[LDA] tetragonal VMoO5 (vanadyl molybdate) [P4/n], shear strain of +1.2% between the [001] and [110] directions: net spin moment = 0.10 μB/atom
[PBE] rhombohedral Mg1 S2 Sr1 [R-3m], +2% axial strain along [11-20] at fixed cross-section: ΔE vs. the undeformed cell = 2.477 meV atom⁻¹, σ (uniaxial, tension positive) = 1.828 GPa
[PBE] rhombohedral lithium manganese dioxide (remark: not the ground state): cell volume per atom = 9.3 Å³/atom [measured: LiMnO2 (Pmmn): volume = 9.26 Å³/atom (diffraction)]
[PBEsol] tetragonal CaTiO3 (calcium titanium trioxide) [P4mm], keeping the PbTiO3 lattice: mean nearest-neighbor separation = 1.971 angstrom, avg. NN distance at the Ca site (8 neighbors) = 2.597 angstrom
[PBEsol] orthorhombic C1 Ge1 Si2 [Pmn21]: cell volume per atom = 14.7 Å³/atom
[PBE] rhombohedral Er1 Li1 Se2 [R-3m]: net spin moment = 0.72 μB/atom
[MACE-MPA-0 (machine-learned potential)] orthorhombic Al2 Fe1 La3 O9 [Cmmm]: Voigt–Reuss–Hill shear modulus = 108.1 GPa, Young's modulus E in the Hill approximation = 270.2 GPa, Poisson's ratio (Hill) = 0.250, polycrystalline longitudinal elastic wave velocity vl = 7.079 km/s, isotropic aggregate VS = 4.087 km/s, Debye temperature (elastic) = 598.9 K
[r2SCAN] Ba2LaCu2TlO7 [Pmm2], -0.5% uniaxial strain along [001]: longest Ba–X distance (X = first-shell neighbor) = 2.924 angstrom, strain averaged over the two transverse directions = 0.155 %
[vdW-DF-cx] In3GaN4 [P63mc] (remark: doubtful: it includes the strain energy of another functional's geometry): relative energy vs. the Pm polymorph = -16.51 meV atom⁻¹
[PBEsol] tetragonal Br2 Cu3 O4 Sr2 [I4/mmm], +0.5% uniaxial strain parallel to [001]: strain averaged over the two transverse directions = -0.046 %
[r2SCAN] orthorhombic Co2 Pt1 Ru1 Si8 [Pmmm]: mean density of states in a window of roughly ±0.4 eV centred on EF = 0.298 states/eV per atom
[PBEsol] fergusonite yttrium orthoniobate, +0.75% uniaxial strain parallel to [001]: lattice parameter a = 7.025 angstrom, unit-cell parameter b = 10.89 angstrom, unit-cell edge length c = 5.095 angstrom, volumetric mass density = 5.614 g/cm^3, mean nearest-neighbor separation = 1.952 angstrom, shortest bond length from Y to its first coordination sphere = 2.299 angstrom [measured: YNbO4 (C2/c): a = 7.645, b = 10.999, c = 5.317 Å (structure refinement by Weitzel & Schröcke, on the paper's own axes); unstrained YNbO4 (C2/c): density = 5.52 g/cm³]
[PBE] CoPdSi2 [P21], -1.6% biaxial strain in the (001) plane: lattice parameter a = 4.566 angstrom, unit-cell parameter b = 4.589 angstrom, unit-cell edge length c = 4.764 angstrom, volumetric mass density = 7.374 g/cm^3, mean nearest-neighbor separation = 2.389 angstrom, shortest bond length from Co to its first coordination sphere = 2.354 angstrom
[GLLB-SC] tetragonal Ca2 O6 Sn1 Ti1 [P4/mmm], P = 9 GPa (remark: doubtful): CBM effective mass = 0.80 m0
[GW (G0W0 from PBEsol)] tetragonal bismuth(III) oxychloride, P = 4 GPa: calculated bandgap = 3.65 eV [measured: BiOCl (P4/nmm): band gap = 3.21 eV (undoped)]
[PBE] rhombohedral Al2 As2 In3 Sb3 [R3m], +1% equibiaxial strain in (0001): lattice parameter a = 4.488 angstrom, unit-cell edge length c = 54.24 angstrom, volumetric mass density = 4.810 g/cm^3, mean nearest-neighbor separation = 2.675 angstrom, shortest bond length from Al to its first coordination sphere = 2.480 angstrom, longest Al–X distance (X = first-shell neighbor) = 2.728 angstrom
[r2SCAN] TaNb3As2P2 [Pmm2], -2.4% biaxial strain in the (001) plane: lattice parameter a = 3.307 angstrom, unit-cell parameter b = 3.315 angstrom, unit-cell edge length c = 11.89 angstrom, volumetric mass density = 8.555 g/cm^3, mean nearest-neighbor separation = 2.544 angstrom, shortest bond length from P to its first coordination sphere = 2.522 angstrom
[r2SCAN] orthorhombic W3C (tritungsten carbide) [Pnma], (010) biaxial strain, ε∥ = -2.4%, ε⊥ = 0: mean nearest-neighbor separation = 2.144 angstrom, shortest bond length from W to its first coordination sphere = 2.132 angstrom, longest W–X distance (X = first-shell neighbor) = 2.193 angstrom
[PET-OMat-S (machine-learned potential)] orthorhombic Ge3 S1 Se1 Te1 [Imm2]: cell volume per atom = 24.5 Å³/atom
[PBE] HfAu2 [I4/mmm], at 8 GPa: calculated bandgap = 0.00 eV
[PBE] Y5Co4Si6 [Immm]: net spin moment = 0.00 μB/atom
[LDA] monoclinic N4 W3 Zr1 [C2/m]: mean density of states in a window of roughly ±0.2 eV centred on EF = 0.488 states/eV per atom
[PET-MAD-S 1.6 (machine-learned potential)] delta-molybdenum mononitride [P63mc]: cell volume per atom = 10.1 Å³/atom [measured: volume = 10.01 Å³/atom (diffraction)]
[HSE06] rock-salt PbSe [Fm-3m]: calculated bandgap = 0.57 eV [measured: band gap = 0.27 eV (approximate)]
[PBE] orthorhombic O5 Ti1 W1 [Amm2], -2.4% equibiaxial strain in (001): ΔE vs. the undeformed cell = 24.44 meV atom⁻¹, mean in-plane stress σ∥ (positive = tensile) = -11.69 GPa
[PET-OMat-S (machine-learned potential)] rhombohedral C2 Ta1 Zr1 [R-3m], keeping the TaNbC2 lattice: wavenumber of the lowest-lying optical phonon at the Brillouin zone centre (negative if imaginary) = 166.4 cm^-1
[PBEsol] trigonal C8 Si7 Sn1 [P3m1]: compression modulus = 207 GPa
[PBE+D4] Ga7P4Sb3 [Cm], Cm order with 52% unlike pairs (remark: doubtful: it includes the strain energy of another functional's geometry): ΔHf = -0.20 eV per atom
[r2SCAN] monoclinic C5 Ge1 Si4 Sn2 [Cm]: shortest bond length from C to its first coordination sphere = 1.854 angstrom, longest C–X distance (X = first-shell neighbor) = 1.986 angstrom
[PBEsol0] trigonal Ge1 Si1 [P3m1], -1.5% axial strain along [1-100] at fixed cross-section: calculated minimum vertical band gap = 1.956 eV
[PBE] half-Heusler ScNiSb: cell volume per atom = 19.0 Å³/atom
[rigid-ion Morse (force field)] rhombohedral Ge1 Mg2 O6 Si1 [R3], (0001) biaxial strain, ε∥ = +2%, ε⊥ = 0: ΔE vs. the undeformed cell = 12.23 meV atom⁻¹, mean in-plane stress σ∥ (positive = tensile) = 9.724 GPa